Simulation summary

Within DFT (r2SCAN), Bi8Nb16Ta28Cs [Cmmm, #65] is found to have a density of 12.41 g/cm³, an energy above competing phases of 26 meV/atom, a cohesive energy of 6.54 eV/atom and a states at Fermi level of 1.01 per eV per atom. Nb4SiSeS3(1 1 0) [I4/mcm, #140] was studied in DFT (r2SCAN), where its surface energy equals 0.00 J/m². Within DFT (r2SCAN), rock-salt HfN [Fm-3m] is found to have a surface energy of the lowest termination of the easiest face of 1.61 J/m² and a work function of the lowest termination of the easiest face of 2.10 eV. Within r²SCAN+rVV10, CuAlTe2 (copper aluminum ditelluride) [Pmc2_1, #26] is found to have a formation energy of -0.39 eV per atom. Within r²SCAN+rVV10, Zn5P2Se2 [P-4m2, #115] is found to have a volume of 19.8 Å³ per atom. Na3NbO4 (sodium orthoniobate) [C2/m, #12] was studied in DFT (r2SCAN), where its volume equals 12.1 Å³ per atom. Measurements on it find a volume of 12.25 Å³/atom (300 K, diffraction). AlFeNa2O4(0 1 0) [Pc, #7] was studied in r²SCAN+U, where its surface energy equals 1.21 J/m². Ca4Bi6O13 [Amm2] was studied in DFT (r2SCAN), where its volume equals 16.3 Å³ per atom.